Computed values

At the LDA level, tetragonal Pb₄SSe₂Te (P4mm) shows a computed min. direct gap of 0.261 eV. At the SG4 level, triclinic Pb₂Cd₂SnSe₅ (lead cadmium tin selenide) (P1̄) (at 3 GPa) shows a computed min. direct gap of 0.824 eV. At the GW (G₀W₀@r2SCAN) level, monoclinic Ti₂ZrSnS₈ (titanium zirconium tin sulfide) (P2/m) shows a computed min. direct gap of 1.392 eV. According to HSE06+D3(BJ), C14H10 (P21) (at 6 GPa) (remark: doubtful: the cell isn't fully relaxed) has a computed min. direct gap of 3.163 eV. According to HSE, TiSn3O8 (Immm) (-2% biaxial strain in the (001) plane) has a computed min. direct gap of 4.209 eV, a hole conductivity effective mass (directional harmonic mean) of 1.471 m_0, a strain energy E_s of 18.60 meV atom⁻¹ and an average in-plane stress (σ_xx + σ_yy)/2 (tensile > 0) of -12.85 GPa. According to vdW-DF-cx, monoclinic Na₂Li₂TiS₂O₂ (C2/m) (remark: doubtful: the gap is so narrow that the bands may be crossed or inverted) has a computed min. direct gap of 0.178 eV. According to HSE12s, CuGa2PSe2 (I-4m2) (on the lattice of CuGa2AsSe2) has a computed min. direct gap of 1.313 eV and a median optical transition energy of 5.494 eV. At the HSE level, rhombohedral Y₃ScO₆ (yttrium scandium oxide) (R3̄) (+2.25% biaxial strain in the (10-10) plane, other dimensions held) shows a computed min. direct gap of 5.936 eV, a strain energy E_s of 14.48 meV atom⁻¹ and an average in-plane stress (σ_xx + σ_yy)/2 (tensile > 0) of 7.280 GPa. At the HSE level, In4Ga3P3As4 (R3m) (at 3 GPa) shows a computed min. direct gap of 0.955 eV. According to AM05, tetragonal AuAlSiSe₄ (I4̄) has a computed min. direct gap of 1.530 eV. According to vdW-DF-cx, tetragonal RuBi₄Br₂ (ruthenium bismuth bromide) (I4/m) (+3% biaxial strain in the (110) plane) (remark: doubtful: the cells may differ in a second way, such as a distortion that only some of them made, so their differences needn't come from the stated change) has a computed min. direct gap of 0.821 eV. According to DSH, monoclinic Au₂I₄BrCl (Pm) has a computed min. direct gap of 2.010 eV. Measurements on TiO2 (anatase, I41/amd) find a smallest direct gap of 3.98 eV (experiment quoted from earlier work). At the DD-RSH-CAM level, TiO2-II (Pbcn) shows a computed min. direct gap of 4.942 eV. Experimentally, K3Li2Nb5O15 (P4bm) has a band gap of 3.2 eV (298 K). According to HISS, tetragonal tungsten bronze K₃Li₂Nb₅O₁₅ (P4/mbm) has a computed min. direct gap of 4.308 eV. At the HSE level, W4S7Te (P3m1) shows a computed min. direct gap of 1.138 eV. At the HSE06@PBE level, a 2D slab of CdCl₂ (cadmium chloride) shows a computed min. direct gap of 5.289 eV. According to DD-r2SCANH, monoclinic SeBr₃ (Cm) (on the lattice of TeBr3) has a computed min. direct gap of 3.092 eV. At the r2SCAN+D3(BJ)-ATM level, triclinic C₁₄H₄Se₁₂ (P1̄) shows a computed min. direct gap of 1.117 eV. According to LDA, triclinic C₃H₃N₇O₃ (P1̄) (+1.6% biaxial strain in the (100) plane) has a computed min. direct gap of 3.253 eV. According to HISS+SOC, monoclinic C₃H₉ClGe (P2₁/m) (at 4 GPa) has a computed min. direct gap of 7.694 eV and a hole conductivity effective mass (directional harmonic mean) of 1.379 m_0. According to HSE, trigonal Hg₂Zn₂SeTe₃ (P3m1) has a computed min. direct gap of 0.327 eV. Measurements on La2Ti2O7 (P21) find a band gap of 4.05 eV (layered perovskite, powder, UV-Vis diffuse reflectance). According to DD-RSH-CAM+SOC, layered perovskite lanthanum dititanate (P2₁) has a computed min. direct gap of 5.686 eV. According to HSE, cubic RaCaScPO₆ (F4̄3m) has a computed min. direct gap of 5.350 eV. According to evGW0@r2SCAN, trigonal MoCl₆ (molybdenum chloride) (P3̄1m) (at 2 GPa) has a computed min. direct gap of 2.384 eV.